Compound  Space group  Case  Theory  Remark  Atomic volume [Å³ per atom]  experimental value
CdScNaCl6  P3  -  r²SCAN  -  21.9  -
Fe2P-type Pt2Ge  P-62m  -  HISS  -  15.1  -
BiCaS2Br  C2/m  -  MACE-MPA-0 (machine-learned potential)  -  28.2  -
tetragonal Heusler SnRh2Fe  -  -  r²SCAN  -  14.9  -
Co4Mo  I4/m  -  r²SCAN  -  11.6  -
Sr2HfSe4  I4/mmm  -  r2SCAN+SOC  -  29.4  -
chalcopyrite copper indium telluride  -  -  HSE06  -  30.6  volume = 29.33 Å³/atom (diffraction)
ordered Cd0.6Hg0.4S  R3m  -3% [0001] uniaxial strain  CAM-B3LYP  -  25.5  -
Ga6InSb7  I-4m2  -  PBEsol  -  29.4  -
hcp strontium  -  -  vdW-DF-cx  -  48.0  Sr (Fm-3m): volume = 56.32 Å³/atom (diffraction)
diniobium carbide  P-3m1  (10-10)-plane biaxial strain: +0.8%  SevenNet-0 (machine-learned potential)  -  14.4  -
Ni2ZnCa2  Immm  -  PBEsol  -  18.4  -
spinel cadmium indate  -  -  vdW-DF-cx  -  14.2  volume = 13.75 Å³/atom (diffraction)
HfZrS3Te  P3m1  -  r2SCAN+D3(BJ)  -  24.5  -
RhMoZrHf  P4mm  under 6 GPa  PBEsol  -  16.9  -
ordered Ag2ZnIn0.5Ga0.5  Cmmm  -  r²SCAN  -  17.0  -
Li2Ca2SeTeF2  P4mm  -  r2SCAN+rVV10  -  18.2  -
B19 PtMo  -  (010)-plane biaxial strain: -1.6%  AM05  -  14.5  -
PbB2SeS3  C2  -  PBEsol  -  19.4  -
KAgO2  C2/m  -  HSE06  -  16.7  -
ordered Cs0.5Na0.5H  R3m  -  SCAN  -  21.8  -
B3 beryllium sulfide  -  (110)-plane biaxial strain: +1%  mBEEF  -  14.6  -
V2Nb  Fd-3m  -  vdW-DF3-opt2  -  14.9  -
SnGaAuPd2  P3m1  -  r2SCAN-L  -  18.9  -
MoNb7Ti4  I4/mmm  -  r²SCAN  -  17.4  -
lead diselenide  I4/mcm  -  N12  -  26.6  -
Co4Ga3Ge  P4/mmm  +0.5% uniaxial strain along [110]  HSE12s  -  14.8  -
magnesium cyanamide  R-3m  -1% [0001] uniaxial strain  LDA  -  10.4  -
InLaTe2  R3m  -  MACE-MPA-0 (machine-learned potential)  -  38.3  -
Al2CuPtAg2  C2  -  SOGGA11  doubtful: the cells may differ in a second way, such as a distortion that only some of them made, so their differences needn't come from the stated change  16.2  -
MoCrTa4Ti4  P-1  -  optB88-vdW  -  16.7  -
Os3Ti2Zr  P-3m1  -  PET-OMAD-S (machine-learned potential)  -  15.3  -